Computed values

Crystal	Symmetry	System	lab value	Theory	Remark	Result
tetragonal FeNi₅Pd₂	I4/mmm	-	-	HISS	doubtful: the cells may be in different spin or electronic states, so their differences needn't come from the stated change	density of states within about 0.4 eV of the Fermi level 0.272 states/eV per atom; spin polarisation near the Fermi level -14.63 %; largest spin moment on one atom 3.320 μB
cubic Laves phase Cr₂Nb	-	-	-	BLYP	-	density of states within about 0.4 eV of the Fermi level 1.175 states/eV per atom
monoclinic BNSn₂	P2₁/m	-	-	AM05	-	density of states within about 0.4 eV of the Fermi level 0.308 states/eV per atom
tetragonal HgMg₂Te₄Zn	P-4m2	gallium incorporated on the mercury sublattice (Ga_Hg), 1 out of 4	-	hybrid DFT (HSE06)	doubtful	net spin moment of the cell 0.500 μB; largest spin moment on one atom 0.131 μB
tetragonal AgGe₂Hf	P4/nmm	silicon incorporated on the germanium sublattice (Si_Ge) (next to 4 Ge and 4 Hf), 1 out of 16	-	hybrid DFT (HSE06)	-	density of states within about 0.4 eV of the Fermi level 0.339 states/eV per atom
L12 PtNi3	Pm-3m	Rh substituting for Pt, 1 in 8	-	TASK	-	density of states within about 0.4 eV of the Fermi level 1.171 states/eV per atom; spin polarisation near the Fermi level -75.69 %; largest spin moment on one atom 0.917 μB
tetragonal GaMg₁₄Sn	P4/mmm	neutral missing magnesium atom (v_Mg) (site 1 of 5), supercell of 32 atoms	-	DFT-PBEsol	-	density of states within about 0.4 eV of the Fermi level 0.401 states/eV per atom
BaFe2C2	I4/mmm	neutral Ba vacancy, 25-atom cell, from the pure elements	-	DFT-PBEsol	-	formation energy 1.66 eV
BaCa2Mg2In2	R-3m	-	-	DFT-PBEsol	without LO-TO splitting	highest zone-center phonon 228 cm⁻¹
rhombohedral AlO₆Pb₂Ta	R-3	germanium incorporated on the aluminum sublattice (Ge_Al), 1 out of 4	-	DD-r²SCANH	-	computed gap between filled and empty levels 0.000 eV
Ti2Pd2Ag	P4/mbm	(100) surface, 7.4 Å film	-	hybrid DFT (HSE06)	-	density of states within about 0.2 eV of the Fermi level 0.731 states/eV per atom
ThRh2B2C	I4/mmm	-	-	r²SCAN+SOC	-	computed band gap 0.00 eV
Pb5S3SeTe	Imm2	-	-	HISS+SOC	-	computed band gap 0.22 eV
hexagonal AlGaLa	P6₃/mmc	lead incorporated on the gallium sublattice (Pb_Ga), 1 out of 8	-	PET-OMAD-S (machine-learned potential)	-	substitution energy 0.33 eV
rhombohedral SSnTe	R3m	neutral antisite tin on the tellurium sublattice (Sn_Te) (3-fold site), supercell of 24 atoms	-	hybrid DFT (HSE06)	-	density of states within about 0.4 eV of the Fermi level 0.260 states/eV per atom
orthorhombic NbNi₂Rh	Pmmn	-	-	DFT-PBEsol	without LO-TO splitting	highest zone-center phonon 260 cm⁻¹
monoclinic MgPb₆S₇(100) slab	C2/m	12.9 Å thick film	-	HSEsol	-	computed band gap 1.79 eV
ZnGeN2	I-42d	(110) surface, 8.0 Å film	-	MACE-MPA-0 (machine-learned potential)	-	surface energy 1.64 J/m²
monoclinic GaPt₂Zr₂	C2/c	-	-	DFT-PBEsol	-	density of states within about 0.2 eV of the Fermi level 0.768 states/eV per atom; shear modulus (Hill average) 50.94 GPa; Young's modulus (Hill average) 139.2 GPa; Poisson's ratio (Hill average) 0.366; longitudinal speed of sound in a polycrystal 4.450 km/s; transverse speed of sound in a polycrystal 2.048 km/s
tetragonal As₄BeSn₂Zn	I-4	-	-	PBEsol+D3(BJ)	doubtful: it includes the strain energy of another functional's geometry	formation energy -0.10 eV per atom
kesterite AgCuSe₄SnZn	-	hafnium incorporated on the tin sublattice (Hf_Sn), 1 out of 4	AgCuSe4SnZn (alloy, I-4): band gap = 1.12 eV (film)	hybrid DFT (HSE06)	-	computed widest gap near the Fermi level 1.168 eV; computed gap between filled and empty levels 1.168 eV
orthorhombic InScSe₃Zn(110) slab	Cmcm	7.5 Å thick film	-	optPBE-vdW	-	electron affinity 3.67 eV
orthorhombic CdGeRb₂	Cmcm	silicon incorporated on the germanium sublattice (Si_Ge), 1 out of 8	-	PET-OMAD-S (machine-learned potential)	-	substitution energy 0.46 eV
orthorhombic Ge₄NiPt₅(010) slab	Amm2	6.9 Å thick film	-	DFT (r2SCAN)	-	surface energy 1.18 J/m²
cubic AlCuNbNi(110) slab	F-43m	6.3 Å thick film	-	DFT-PBEsol	-	surface energy 2.08 J/m²
PtPdAgAl	P4mm	-	-	DFT (r2SCAN)	-	lattice constant a 2.893 Å; lattice constant c 7.234 Å
tetragonal RuSn₂	I4/mcm	-	-	r²SCAN+SOC	-	density of states within about 0.4 eV of the Fermi level 0.618 states/eV per atom
ScCr2Ga4	I4/mmm	-	-	DFT-PBEsol	-	transverse speed of sound in a polycrystal 3.436 km/s; elastic Debye temperature 468.3 K
B2 RuV(110) slab	Pm-3m	6.3 Å thick film	bulk RuV (CsCl type, Pm-3m): band gap = 0 eV (a metal, no gap)	HSE12s	-	computed band gap 0.00 eV
Pd₃Te	-	slab model of the (110) surface, ~14 Å thick	-	hybrid DFT (HSE06)	-	work function 4.65 eV
cinnabar-type HgSe	P3₂21	tin incorporated on the mercury sublattice (Sn_Hg), 1 out of 12	-	r²SCAN+rVV10	-	lattice constant c 9.955 Å; mean distance from the doped site to its 2 nearest neighbours 2.869 Å; change in volume per atom -0.538 %
rhombohedral Ni₇Pd(11-20) slab	R-3m	6.3 Å thick film	-	optPBE-vdW	-	work function 4.79 eV